At the r2SCAN+U+rVV10 level, the (001) surface plane of Cu<sub>3</sub>BaO<sub>4</sub> in Cmmm, no. 65 shows a specific surface energy of 0.73 J m⁻².
According to HSE06+D3, Ga<sub>7</sub>Zn<sub>4</sub>O<sub>4</sub>N<sub>7</sub>HF in Pmn2<sub>1</sub>, no. 31 has a cell volume per atom of 11.1 Å^3/atom.
According to HSE, NaZr2(AsO4)3 in R-3c has a calculated E<sub>g</sub> of 5.98 eV.
At the r2SCAN+rVV10 level, RuCo<sub>2</sub>Sc<sub>8</sub> in C2/m, no. 12 shows a density of 4.55 g cm⁻³, a formation energy ΔE<sub>cp</sub> relative to the most competing phases of 42 meV/atom, an atomization energy per atom of 4.78 eV atom⁻¹ and a total DOS at the Fermi energy of 1.04 per eV per atom.
At the HSE level, ZnRb<sub>2</sub>SiTe<sub>4</sub> in I-42m, no. 121 shows a calculated E<sub>g</sub> of 1.87 eV.
According to Boltzmann equation in PET-MAD, on a structure that the potential relaxed and DFT didn't, Al<sub>2</sub>Y<sub>2</sub>C<sub>3</sub> in R-3m, no. 166 (temperature: 300) has a MLIP-BTE average phonon linewidth normalized by frequency at 300 K of 1.09 %, a κ<sub>C</sub>/(κ<sub>P</sub> + κ<sub>C</sub>) at 300 K (phonon BTE, ML potential) of 1.40 %, a four-phonon scattering fraction for heat-carrying phonons at 300 K (BTE, MLIP) of 3.3 % and a phonon mean free path at 50% cumulative lattice thermal conductivity at 300 K (BTE, machine-learning potential) of 54.3 nm.
At the DD-r2SCANH with spin-orbit coupling level, ZnGaSbTe in Pmm2 shows a calculated E<sub>g</sub> of 1.14 eV.
At the r²SCAN level, Rh<sub>3</sub>As<sub>2</sub>Se<sub>4</sub> in Pbca, no. 61 shows an elastic shear modulus of 73 GPa and a Young's modulus E of 186 GPa.
At the HSE level, ordered Sn<sub>0.5</sub>Si<sub>0.5</sub>F<sub>3</sub> in R-3, no. 148 shows a calculated E<sub>g</sub> of 6.11 eV.
According to GGA-PBEsol, PtW<sub>4</sub>Ta<sub>4</sub>C<sub>4</sub>N<sub>3</sub> in P-6m2, no. 187 has a calculated E<sub>g</sub> of 0.00 eV.
According to r2SCAN+rVV10, Nb2PdSe6 in C2/m has an elastic shear modulus of 22 GPa and a Young's modulus E of 56 GPa.
At the r2SCAN+U+rVV10 level, CuLiO<sub>2</sub> in P-4m2, no. 115 shows a formation energy from the elements of -1.20 eV atom⁻¹.
At the r²SCAN level, Al<sub>2</sub>CuLiS<sub>4</sub> in P2<sub>1</sub>, no. 4 shows a magnetization M of 0.00 μB/atom.
At the HSE level, Cs3Ge3As in R3m shows a calculated direct band gap of 1.92 eV, a calculated E<sub>gap</sub> with SO coupling of 1.80 eV, a density of 3.85 g cm⁻³ and a formation energy ΔE<sub>cp</sub> relative to the most competing phases of 31 meV/atom.
According to r²SCAN, the (100) surface plane of fcc Tm has a specific surface energy of 1.11 J m⁻².
According to HSE, ordered Cd<sub>0.5</sub>Zn<sub>0.5</sub>Se<sub>0.5</sub>S<sub>0.5</sub> in Pna2<sub>1</sub>, no. 33 has a calculated direct band gap of 2.34 eV and a calculated E<sub>gap</sub> with SO coupling of 2.25 eV. When Cd0.5Zn0.5Se0.5S0.5 (wurtzite, P63mc) is measured, the band gap is 2.43 eV (film, 300 K, optical transmission) and the band gap is 2.45 eV (film, 300 K, optical transmission).